{"compound": "B2AsN", "space_group": "P-4m2", "system": "+1% biaxial strain parallel to (001)", "method": "DFT (LDA)", "mean atomic volume [Å³ per atom]": 9.4}
{"compound": "Ba2AuBi", "space_group": "Fm-3m", "method": "hybrid DFT (HSE06)", "mean atomic volume [Å³ per atom]": 36.6}
{"compound": "wurtzite BeS", "system": "under 1.5 GPa", "method": "PET-OMat-S (machine-learned potential)", "mean atomic volume [Å³ per atom]": 14.3}
{"compound": "Mg2InHf3Ir6", "space_group": "Immm", "method": "BEEF-vdW", "mean atomic volume [Å³ per atom]": 16.8}
{"compound": "TaCuGe", "space_group": "P63/mmc", "method": "PET-OMat-S (machine-learned potential)", "mean atomic volume [Å³ per atom]": 15.0}
{"compound": "Ir2RhCu", "space_group": "I-4m2", "method": "SevenNet-0 (machine-learned potential)", "mean atomic volume [Å³ per atom]": 13.8}
{"compound": "SnPb3Se2Te2", "space_group": "R3m", "method": "r²SCAN+rVV10", "mean atomic volume [Å³ per atom]": 30.9}
{"compound": "YNiAuZn", "space_group": "R3m", "system": "+0.75% biaxial strain parallel to (0001)", "method": "hybrid DFT (HSE06)", "mean atomic volume [Å³ per atom]": 18.6}
{"compound": "In5AlAs6", "space_group": "P3m1", "system": "uniaxial [1-100] strain of -1.5%", "method": "DFT-PBEsol", "mean atomic volume [Å³ per atom]": 27.1}
{"compound": "Sc2MnAgC", "space_group": "P4/mmm", "system": "uniaxial [001] strain of +1%", "method": "hybrid DFT (HSE06)", "mean atomic volume [Å³ per atom]": 16.8}
{"compound": "SrLi", "space_group": "P4/mmm", "method": "DFT (LDA)", "mean atomic volume [Å³ per atom]": 34.6}
{"compound": "Ba2AuIn3", "space_group": "Cm", "system": "under 8 GPa", "method": "MS0", "mean atomic volume [Å³ per atom]": 26.0}
{"compound": "Sc2TaNbGe2", "space_group": "P-4m2", "method": "DFT-PBEsol", "mean atomic volume [Å³ per atom]": 18.5}
{"compound": "MgZr2Rh", "space_group": "P4mm", "system": "uniaxial [110] strain of +1%", "method": "DFT (r2SCAN)", "mean atomic volume [Å³ per atom]": 19.7}
{"compound": "CsAgH3", "space_group": "I4/mmm", "method": "PET-OMat-S (machine-learned potential)", "mean atomic volume [Å³ per atom]": 19.5}
{"compound": "AlN", "space_group": "F-43m", "system": "+1% biaxial strain parallel to (001)", "method": "TM", "mean atomic volume [Å³ per atom]": 10.5, "lab value": "unstrained AlN (P63mc): volume = 10.43 Å³/atom (diffraction)"}